Simulation summary

r2SCAN+rVV10 run on Pb2F3 in Im-3m finished: computed E_gap = 0.00 eV
r2SCAN+U+rVV10 run on CoSbO3 in Pc finished: computed minimum direct energy gap = 2.50 eV
r2SCAN linear response run on Ni3Fe2MgSb3 in Imm2, transition: Curie finished: Weiss temperature from linear-response exchange parameters = -120 K
r2SCAN meta-GGA run on AgNa2SiO4 in C2/c finished: maximum local moment m_max = 0.37 μB, net magnetization = 0.00 T, energy advantage of parallel spin alignment over the best alternative arrangement = -58 meV per magnetic atom
r2SCAN meta-GGA run on NiFeCrO4 in Imma finished: maximum local moment m_max = 3.58 μB, net magnetization = 0.00 T, energy advantage of parallel spin alignment over the best alternative arrangement = -205 meV per magnetic atom [experimental value: NiFeCrO4 (spinel, Fd-3m): saturation moment per atom 0.086 μB]
r2SCAN meta-GGA run on ZrTiO4 in P2/c finished: shear modulus G = 87 GPa, elastic modulus = 229 GPa [experimental value: ZrTiO4 (alloy, Pbcn): Young's modulus 161 GPa (impulse excitation on ceramics of several porosities)]
r2SCAN meta-GGA run on BeMn2Si3 in P4mm finished: ΔHf = -0.27 eV per atom
r2SCAN meta-GGA run on Cr3Ir4MoO20 in P1, (10-1) surface finished: γ_surf = 1.08 J/m2
r2SCAN meta-GGA run on NiTa2H3 in Pna2_1 finished: net magnetic moment μ = 0.00 μB per atom
r2SCAN meta-GGA run on Rh2Nb2B3 in Cmcm finished: atomic volume = 11.3 A^3/atom
r2SCAN meta-GGA run on Pt3Pa in Pm-3m finished: density = 18.68 g cm⁻³, E_hull (compound itself excluded from the hull) = 172 meV/atom, cohesive energy per atom = 6.77 eV per atom, density of states at the Fermi energy = 0.88 per eV per atom
r2SCAN meta-GGA run on Ru3Ba2O9(110) surface in I23 finished: γ_surf = 0.93 J/m2
r2SCAN meta-GGA run on Al4Ni3Tc7V7B14 in Amm2 finished: density = 7.06 g cm⁻³, E_hull (compound itself excluded from the hull) = 19 meV/atom, cohesive energy per atom = 6.14 eV per atom, density of states at the Fermi energy = 0.46 per eV per atom
r2SCAN+D4 run on 1T'''-MoS2 in P31m finished: density = 4.77 g cm⁻³, E_hull (compound itself excluded from the hull) = 195 meV/atom [experimental value: MoS2 (molybdenite, P63/mmc): density 4.999 g/cm³]
r2SCAN+DMFT at 600 K with a fixed double counting, paramagnetic run on CsCl-type GaCo, double counting: fixed, kelvin: 600 finished: DMFT gap in the paramagnetic phase = 0.0 eV
r2SCAN meta-GGA run on Mn3SrS4 in P3_121 (remark: the magnetic order is undecided) finished: net magnetic moment μ = 0.21 μB per atom
r2SCAN meta-GGA run on AgCuPdO2 in P1 finished: maximum local moment m_max = 0.56 μB, net magnetization = 0.00 T, abs(P(EF)) = 0.00 %
r2SCAN+rVV10 run on Sn2CuO3 in P2_1/c finished: ΔHf = -1.40 eV per atom
r2SCAN+rVV10 run on Bi2Se3 in P21/c finished: shear modulus G = 15 GPa, elastic modulus = 40 GPa [experimental value: Bi2Se3 (R-3m): Young's modulus 58.6 GPa (thin film on sapphire, approximate value)]
r2SCAN meta-GGA run on Be2Sc2C2S in R-3m finished: atomic volume = 11.5 A^3/atom
r2SCAN+rVV10 run on YReNSeF2 in P-1 finished: atomic volume = 17.2 A^3/atom
r2SCAN meta-GGA run on FeAgRbF6 in Imma finished: net magnetic moment μ = 0.00 μB per atom
r2SCAN+rVV10 run on As2TeSe2(01-18) surface in R-3m finished: γ_surf = 0.33 J/m2
r2SCAN+rVV10 run on Ti2CN4 in Immm finished: ΔHf = -1.11 eV per atom
r2SCAN+U run on Zn2GaMoO5 in P63/mmc finished: maximum local moment m_max = 1.81 μB, net magnetization = 0.00 T, energy advantage of parallel spin alignment over the best alternative arrangement = -30 meV per magnetic atom
r2SCAN meta-GGA run on CaPd3 in P63/mmc finished: ΔHf = -0.48 eV per atom
r2SCAN+rVV10 run on HfZn3S5 in Pmn2_1 finished: density = 4.91 g cm⁻³, E_hull (compound itself excluded from the hull) = 19 meV/atom, cohesive energy per atom = 4.24 eV per atom
HSE06 hybrid DFT run on ReBa2O4 in I4/mmm finished: computed E_gap = 2.22 eV
DFT (PBEsol) run on PtCo2Tc in Cmcm finished: atomic volume = 12.3 A^3/atom
r2SCAN meta-GGA run on Tl3GaSb4 in P-43m finished: atomic volume = 35.2 A^3/atom
HSE06 hybrid DFT run on Al6Zn5SiO16 in P2/m finished: ΔHf = -2.58 eV per atom
r2SCAN meta-GGA run on Be3Rh5Co4 in P4/mmm finished: B0 = 221 GPa